{"compound": "Cr2Hf2N6NbTi", "space_group": "C2, #5", "method": "r2SCAN", "N(E) within ~0.4 eV of E_F [states/eV per atom]": 0.352, "spin polarisation near the Fermi level [%]": 10.25, "highest zone-center phonon frequency of the computed cell [cm⁻¹]": 664.1, "maximum site-projected spin moment [μ_B]": 2.645}
{"compound": "SSeTeZn3", "space_group": "Imm2, #44", "method": "LDA", "formation energy from the elements [eV atom⁻¹]": -0.61}
{"compound": "indium sulfide (InS)", "space_group": "R3m, #160", "method": "HSEsol", "calculated direct gap E_g,dir [eV]": 1.565, "experiment": "InS (orthorhombic, Pnnm): smallest direct gap = 2.58 eV (single crystal, 10 K, optical absorption)"}
{"compound": "Mg-Y-Cu compound MgYCu2", "space_group": "Fm-3m, #225", "method": "WC", "formation energy from the elements [eV atom⁻¹]": -0.17}